1. trirutile MgSb₂O₆, temperature: 300, grain: 50: DFT (PBEsol) maximum directional κ_lat at T = 300 K from the phonon BTE with PBEsol force constants 27.95 W/(m K), directionally averaged isotopically pure lattice thermal conductivity κ_lat at 300 K from the Boltzmann transport equation with the PBEsol functional 25.15 W/(m K), 4ph share of the total scattering rate of heat-carrying phonons in a PBEsol phonon BTE calculation at 300 K 3.5 %, Λ50 (PBEsol phonon BTE, 300 K) 103.3 nm, κL along a at 300 K (PBEsol, phonon BTE) 23.25 W/(m K), lattice thermal conductivity along the b axis at 300 K from the Boltzmann transport equation with PBEsol 23.25 W/(m K)
2. AuRhLa₂ (P2₁/m): r2SCAN meta-GGA V/N 26 Å3/atom
3. fluorite-type CoSi₂ (Fm-3m): r2SCAN meta-GGA color coordinate difference a* − b* 15.5
4. Sn₂SiS₆ (C2/c): r²SCAN+rVV10 formation energy from the elements -0.5 eV/atom
5. Zn₄Te₃Se (R3m): r2SCAN meta-GGA formation energy from the elements -0.6 eV/atom
6. GaSiO₃ (I4₁/a): r2SCAN meta-GGA ρ 3.07 g/cm3, decomposition energy ΔEd (compound minus competing phases) 133 meV/atom, cohesive energy of the solid 5.59 eV/atom
7. Ti₄O₅ (P4/n): r2SCAN meta-GGA formation energy from the elements -3.0 eV/atom
8. AlGeSe3 (P-31m): r2SCAN meta-GGA high-frequency dielectric constant ε∞ (r2SCAN) 7.67
9. Pd₂B (Pnnm): r²SCAN, at 300 K with vibrations equilibrium volume at 300 K (r2SCAN + phonons) 12.83 Å3/atom [measured: volume = 12.47 Å³/atom (diffraction)]
10. Mo₂Er₂C₃ (C2/m): r2SCAN meta-GGA (remark: 4f moments left out) net magnetic moment μ 0.0 μB/atom
11. Tl2GeS3 (P-1): strained cells' levels (r²SCAN, without spin-orbit coupling) hole deformation potential 1.5 eV
12. NdTeF (P4/nmm): r²SCAN+rVV10 (remark: 4f moments left out) net magnetic moment μ 0.0 μB/atom
13. Mg3SnO (Pm-3m): HSE06 hybrid DFT theoretical band gap Eg 0.0 eV
14. KCuTiSe3 (P21/m): r2SCAN meta-GGA net magnetic moment μ 0.0 μB/atom
15. Mo3Ir (Pm-3n): DFT (PBEsol) net magnetic moment μ 0.0 μB/atom
16. Bi₂RhLa (P4/nmm): r²SCAN+rVV10, with independent particles film extinction coefficient at 193 nm 1.88, real part of the film's complex refractive index at 193 nm 1.66